First-principles data

PBEsol gives AuSbTe in C2/m a calculated band gap of 0.00 eV.

RPBE predicts that chalcopyrite CuBS$_2$ (compare: elements) has a volume in RPBE of 14.68 Å³ per atom and a formation energy in RPBE of -0.269 eV per atom.

r2SCAN predicts that half-Heusler MgAuSn has a shear modulus of 30 GPa and a Young's modulus of 80 GPa.

r2SCAN predicts that tetragonal Li$_2$TiBO$_5$ in #129 has a density of 3.07 g/cm³, an energy above competing phases of 142 meV/atom, a cohesive energy of 5.65 eV/atom and a states at Fermi level of 0.27 per eV per atom.

r2SCAN predicts that orthorhombic LiCeNi$_4$As$_4$ in #65 has a volume of 16.1 Å³/atom.

r²SCAN+rVV10 predicts that rhombohedral Li$_2$ErYTe$_4$ in #166 has a volume of 28.3 Å³/atom.

r²SCAN+U predicts that LiCoScF6 in P312 has a volume of 11.2 Å³/atom.

r2SCAN gives orthorhombic URuP in #62 a formation energy of -0.89 eV/atom.

r2SCAN gives orthorhombic Nb$_3$Mn$_{10}$Fe$_2$B$_4$ in #71 a magnetic moment of 0.00 μB/atom.

a study of an altermagnet's splitting in HSE06 (with r²SCAN+U's k-mesh correction) predicts that orthorhombic SrCo(AsO$_4$)(OH) in #19 (remark: from a coarse k-mesh) has a mean altermagnetic splitting in HSE06 of 0.006 eV.

r2SCAN gives FeCoIrGa in F-43m a magnetic moment of 1.25 μB/atom.

r²SCAN+U gives monoclinic CaNiF$_5$ in #15 a magnetic moment of 0.00 μB/atom.

r²SCAN+rVV10 predicts that Mn2CuBe in P4/nmm has a formation energy of -0.03 eV/atom.

r2SCAN predicts that Na2TcO2 in C2/m has a magnetic moment of 0.00 μB/atom.

the Bethe-Salpeter equation (on r²SCAN's bands) predicts that Tl3BaBr5 in P212121 (gap: HSE06) has a binding energy of the lowest singlet exciton by the Bethe-Salpeter equation of 0.498 eV, a height of the first bright exciton above the lowest singlet of 21 meV, a separation of the lowest singlet from the first that isn't dark of 21 meV, a total oscillator strength of the first bright exciton of 0.33 per nm³, a best-polarised oscillator strength of the first bright exciton of 1.0 per nm³ and a height of the lowest singlet exciton above the lowest triplet of 186.7 meV.

r2SCAN predicts that orthorhombic HfTi$_2$O$_2$ in #65 has a shear modulus of 125 GPa and a Young's modulus of 311 GPa.

r²SCAN+rVV10 predicts that monoclinic Li$_2$MgSnSe$_4$ in #7 has a density of 3.85 g/cm³, an energy above competing phases of -10 meV/atom and a cohesive energy of 3.51 eV/atom. Measurements on Li2MgSnSe4 (orthorhombic) find a density of 3.867 g/cm³ (calculated from X-ray cell).

r²SCAN+rVV10 gives orthorhombic PbSnSeS in #26 a formation energy of -0.58 eV/atom.

r2SCAN predicts that AgSbSe2 in R-3m has a formation energy of -0.21 eV/atom. Experimentally, AgSbSe2 (Fm-3m) has a formation enthalpy of -91 kJ/mol (298 K, EMF).

r2SCAN predicts that orthorhombic LaCrO3 in Pnma has a density of 6.76 g/cm³, an energy above competing phases of -128 meV/atom and a cohesive energy of 6.37 eV/atom. In experiments on it, the density is 6770 kg/m³ (298 K, theoretical density from lattice constants).

r²SCAN+U gives hexagonal CeBiThF$_4$ in #186 (remark: the magnetic order is undecided) a magnetic moment of 0.14 μB/atom.

PBE0 predicts that CsHfF5 in Cmm2 has a calculated least direct gap of 8.87 eV, a density of 5.50 g/cm³ and an energy above competing phases of 52 meV/atom.

PBE gives antifluorite diberyllium boride a shear modulus of 113 GPa and a Young's modulus of 270 GPa. Experimentally, it has a shear modulus of 123 GPa (ceramic, ultrasonic velocity).

r2SCAN predicts that orthorhombic RbNa$_2$H$_3$ in #71 has a volume of 18.3 Å³/atom.

HSEsol predicts that monoclinic Si$_2$P$_2$S in #9 has a magnetic moment of 0.00 μB/atom.

r²SCAN+rVV10 gives KBe2ReN4 in P3 a density of 3.87 g/cm³, an energy above competing phases of 116 meV/atom and a cohesive energy of 5.10 eV/atom.

r2SCAN gives tetragonal CaBe$_2$Ge$_2$ in #129 a volume of 15.8 Å³/atom. Measurements on CaBe2Ge2 (P4/nmm) find a volume of 16.03 Å³/atom (diffraction).

r²SCAN+rVV10 predicts that Rb2Pt3S4 in Fmmm has a formation energy of -0.83 eV/atom.

r²SCAN+U predicts that rhombohedral TiRhNi2O6 in R3 has a formation energy of -1.74 eV/atom.

r²SCAN+U gives monoclinic Na$_3$Fe$_2$PdO$_6$ in #12 a largest atomic moment of 4.00 μB and a lead of parallel spins over the best other order of -1 meV per magnetic atom.

PBEsol predicts that cubic calcium hexafluorozirconate (compare: mixture) has a band gap in PBEsol of 7.01 eV.

r2SCAN predicts that orthorhombic YInSnCl$_6$ in #33 has a calculated least direct gap of 3.67 eV and a calculated band gap with spin-orbit coupling of 3.61 eV.